Simulation summary

We ran PBE on chalcopyrite copper indium diselenide (+2.25% uniaxial strain along [110]) and found that its atomic volume is 25.7 Å³ per atom. As measured, unstrained CuInSe2 (I-42d) has a volume of 24.29 Å³/atom (diffraction).
When Ni2CuSn [F-43m] (at 3 GPa) is calculated with PBEsol+SOC, the calculated band-gap energy is 0.00 eV.
When Pd2Cu2InSnBi2 [P3m1] (+2.25% shear strain between [1-100] and [0001]) is calculated with PBEsol, the DOS within ~0.2 eV of EF is 0.353 states/eV per atom, the E_strain is 1.607 meV atom⁻¹ and the shear stress σs is 1.127 GPa.
We ran PBEsol on NbMoS2Se2 [P3m1] and found that its DOS within ~0.2 eV of EF is 0.469 states/eV per atom.
When Mn2NF2Cl [Pmmm] is calculated with PBEsol (remark: not the ground state), the atomic volume is 12.3 Å³ per atom.
When Mg2SSe [P-4m2] (+1.6% uniaxial strain along [001]) is calculated with LDA, the E_strain is 0.506 meV atom⁻¹ and the uniaxial tensile stress (negative in compression) is 0.432 GPa.
When a 2D form of FeVS2Te2 is calculated with PBEsol, the unit cell dimension a is 3.313 Å, the unit-cell edge length b is 5.574 Å, the average nearest-neighbor distance is 2.368 Å and the vertical distance between the top and bottom atoms is 3.212 Å.
We ran GLLB-SC on BiSbSeTe2 [Pm] (+1.5% shear strain between [010] and [100]) and found that its calculated band-gap energy is 0.29 eV.
When Co2HfV2 [I4/mmm] is calculated with PBE, the DOS within ~0.2 eV of EF is 0.844 states/eV per atom.
We ran PW91 on Pb2ZrNbO6 [P4/mmm] (+2% uniaxial strain along [001]) and found that its DOS within ~0.2 eV of EF is 0.335 states/eV per atom.
When PbVO3 [P4mm] (+2.25% biaxial strain in the (001) plane) is calculated with PBE, the total magnetic moment per atom is 0.00 μB/atom.
We ran GW (G₀W₀@PBE) on GaTaC2 [P63mc] and found that its calculated band-gap energy is 0.87 eV.
When Pt6TiSi2 [P-6] is calculated with PET-OMat-S (machine-learned potential), the heat of formation is -0.65 eV per atom.
When bismuth oxyselenide (Bi2O2Se) [I4/mmm] (-3% uniaxial strain along [001]) is calculated with PBE+D3(BJ) (remark: without LO-TO splitting), the top zone-centre optical mode is 444 cm⁻¹.
We ran MACE-MPA-0+D3(BJ) (machine-learned potential) on AlGaO3 [R3c] and found that its atomic volume is 9.1 Å³ per atom.
When ScYAl2O6 [I-42m] is calculated with PBEsol, the electron band mass is 1.03 m₀.